When fluorite-type PtAl2 (+3% equibiaxial strain in (110)) is calculated with revPBE, the volume per atom is 18.1 Å^3/atom. In experiments on unstrained PtAl2 (Fm-3m), the volume is 17.20 Å³/atom (diffraction). When rock-salt CaS in Fm-3m (under uniaxial strain of +2% in the [001] direction, other dimensions fixed) is calculated with WC (remark: doubtful), the conduction-band effective mass is 0.41 mₑ. We ran r2SCAN on CaCu5-type YCu5 in P6/mmm and found that its density of states N(E) averaged over approximately EF ± 0.2 eV is 0.489 states/eV per atom. We ran r2SCAN on LiO3Br in R3m and found that its harmonic mean of the directional hole effective masses is 1.053 mₑ. We ran PBEsol on WSi3C4 in P3m1 and found that its density of states N(E) averaged over approximately EF ± 0.2 eV is 0.226 states/eV per atom, its G_Hill is 147.1 GPa, its E_Hill is 363.9 GPa, its elastic stiffness constant C11 is 460.1 GPa, its elastic stiffness constant C12 is 132.7 GPa and its elastic stiffness constant C13 is 90.41 GPa. We ran r2SCAN on CsCl-type RhIn in Pm-3m and found that its density of states N(E) averaged over approximately EF ± 0.2 eV is 0.591 states/eV per atom and its mean Fermi speed is 4.160 10⁵ m/s. We ran PBEsol on hcp Hf (P = 1.5 GPa) and found that its density of states N(E) averaged over approximately EF ± 0.2 eV is 0.789 states/eV per atom, its mean Fermi speed is 3.533 10⁵ m/s, its G_Hill is 56.46 GPa, its E_Hill is 146.4 GPa, its elastic stiffness constant C11 is 196.4 GPa and its elastic stiffness constant C12 is 80.51 GPa. In the lab, Hf (P63/mmc) at ambient pressure shows a Young's modulus of 139 GPa (294 K). In the lab, Hf (hcp, P63/mmc) at ambient pressure shows a shear modulus of 56 GPa (polycrystal, 298 K). In the lab, Hf (hexagonal, P63/mmc) at ambient pressure shows a C11 of 181.1 GPa (single crystal, 293 K). In the lab, Hf (α, hcp, P63/mmc) at ambient pressure shows a C12 of 77.2 GPa (single crystal, 298 K, adiabatic). When rock-salt YSe in Fm-3m (+2% biaxial strain in the (001) plane) is calculated with PBE, the volume per atom is 24.8 Å^3/atom. Experimentally, unstrained YSe (Fm-3m) has a volume of 23.76 Å³/atom (diffraction). We ran PBEsol on alpha-NaCoO2 and found that its bulk modulus is 153 GPa. We ran r2SCAN on alpha-Ti in P6_3/mmc (-1.5% equibiaxial strain in (0001)) and found that its 300 K lattice-scattering resistivity in the basal plane is 43.66 μΩ-cm, its c-axis resistivity due to electron-phonon scattering at 300 K is 40.62 μΩ-cm, its electron-phonon coupling constant λ is 0.501 and its electronic mean free path at T = 300 K is 3.195 nm. In the lab, unstrained Ti (P63/mmc) shows an electron–phonon coupling constant of 0.38 (by McMillan's formula, from Tc and Debye temperature, mu* = 0.13). In the lab, unstrained Ti (hcp (α), P63/mmc) shows a resistivity of 46.9 μΩ cm (single crystal, in the basal plane, 300 K). In the lab, unstrained Ti (hexagonal, P63/mmc) shows a resistivity of 48 μΩ cm (single crystal, along c, 298 K). When the gallium phosphide GaP is calculated with PBEsol, the volume per atom is 20.1 Å^3/atom. When it is measured, the volume is 20.24 Å³/atom (diffraction). When the zinc oxide ZnO (+2.25% equibiaxial strain in (0001)) is calculated with r2SCAN, the conduction-band effective mass is 0.19 mₑ. As measured, unstrained ZnO (P63mc) has an electron mass of 0.24 mₑ.